Simulation summary

Within LDA, epsilon-InSe (P-6m2) (+3.38% shear strain between [1-100] and [0001]) (remark: without LO-TO splitting) is found to have a highest phonon wavenumber at q = 0 (without LO–TO splitting) of 231 cm-1. Measurements on unstrained InSe (P-6m2) find a highest zone-centre phonon of 226 cm⁻¹ (Raman scattering). Within r²SCAN, AuInSTe (#24) (lattice fixed to that of AgInSTe) is found to have a calculated band gap of 0.00 eV. TiNbMoPt intermetallic (#216) was studied in AM05, where its E_f equals -0.41 eV per atom. strontium tin fluoride (SrSnF6) (#149) was studied in r²SCAN, where its lattice parameter along the a axis equals 5.453 Å, its unit-cell parameter c equals 5.320 Å, its crystal density equals 3.883 g/cm3 and its ⟨d_NN⟩ equals 2.029 Å. lanthanum zinc silicide (LaZnSi) (#109) was studied in PBEsol, where its second-order elastic constant C33 equals 177.3 GPa, its second-order elastic constant C44 equals 62.01 GPa, its Drude plasma energy ħω_p averaged over directions equals 3.138 eV, its bare in-plane plasma frequency ω_p,ab equals 3.182 eV, its unscreened plasma frequency along c equals 3.048 eV and its (ρλ)_avg over directions equals 16.86 10⁻¹⁶ Ω m². Within B3LYP, GaB3As3Sb (#156) is found to have a calculated minimum direct band gap of 1.318 eV. Within PBEsol, indium gallium aluminum arsenide (InGa5AlAs7) (#160) is found to have a lowest zone-center optical phonon frequency (negative if imaginary) of 30.45 cm-1. Within r²SCAN, cadmium mercury telluride (Cd2Hg3Te5) (#119) is found to have a lattice parameter along the a axis of 4.651 Å, a unit-cell parameter c of 32.74 Å, a crystal density of 6.870 g/cm3 and a ⟨d_NN⟩ of 2.841 Å. Within r²SCAN, MoAg3 intermetallic (#47) is found to have a crystal density of 10.38 g/cm3, a ⟨d_NN⟩ of 2.691 Å, a lattice parameter along the a axis of 2.691 Å, a b of 4.200 Å, a unit-cell parameter c of 5.938 Å and a mean Ag-site bond distance (CN = 12) of 2.884 Å. Within LDA, Mg2Lu3In intermetallic (#164) is found to have an electronic DOS in a window of about ±0.4 eV centered on the Fermi energy of 0.791 states/eV per atom. LaPb3 intermetallic (#166) was studied in r²SCAN, where its highest Γ-point phonon frequency of the simulation cell equals 115.1 cm-1. Within r²SCAN, LaRu2GeP (#107) (+2% biaxial strain parallel to (001)) is found to have a lowest zone-center optical phonon frequency (negative if imaginary) of 105.6 cm-1. Within HSE06, Nb7Mo intermetallic (#123) is found to have an electronic DOS in a window of about ±0.2 eV centered on the Fermi energy of 1.086 states/eV per atom. LiNbO3-type zinc metastannate ([1-100] axis strained uniaxially by +1.5%) was studied in r²SCAN (remark: without LO-TO splitting), where its highest phonon wavenumber at q = 0 (without LO–TO splitting) equals 695 cm-1. Within B1WC, scandium sodium telluride (ScNaTe2) (#160) is found to have a calculated band gap of 1.69 eV. Experiment gives ScNaTe2 (R-3m) a band gap of 1.2 eV (powder, optical absorption). Within MACE-MPA-0 (machine-learned potential), yttrium gallium nitride (YGaN2) (#122) (remark: doubtful: the cell is unstable against strain in DFT) is found to have a second-order elastic constant C11 of 288.3 GPa, a second-order elastic constant C12 of 103.0 GPa, a second-order elastic constant C13 of 103.4 GPa, a second-order elastic constant C33 of 88.82 GPa and a second-order elastic constant C44 of 65.34 GPa. tin hafnium oxide (SnHf4O9) (#5) was studied in PBEsol (remark: doubtful: two programs disagree under PBEsol), where its hole effective mass m_h* harmonically averaged over directions equals 2.242 m0. Within PBEsol, LaNiCu2 intermetallic (#160) is found to have a bulk modulus K of 91 GPa. silver indium gallium telluride (Ag2InGaTe4) (#121) was studied in vdW-DF2, where its lowest zone-center optical phonon frequency (negative if imaginary) equals 23.61 cm-1. Within PET-MAD-S 1.6 (machine-learned potential), SrPb4Se5 (Immm) is found to have a cell volume per atom of 29.8 Å³/atom. BaSr2Mg intermetallic (#225) was studied in r²SCAN (remark: doubtful: two programs disagree under PBEsol), where its electron-phonon resistivity at 300 K equals 49.2 micro-ohm cm. Within PBEsol, CdBe4SSe4 (#119) (remark: doubtful) is found to have a hole effective mass m_h* harmonically averaged over directions of 0.469 m0. Within PET-MAD-S 1.6 (machine-learned potential), Mg3Hf4Zr2 (P-1) (remark: without LO-TO splitting) is found to have a highest phonon wavenumber at q = 0 (without LO–TO splitting) of 227 cm-1. zinc-blende SiGe (#216) (+1.2% biaxial strain parallel to (111)) was studied in r²SCAN, where its strain energy E_s equals 3.730 meV/atom and its direction-averaged in-plane stress σ_ip (positive for tension) equals 2.399 GPa.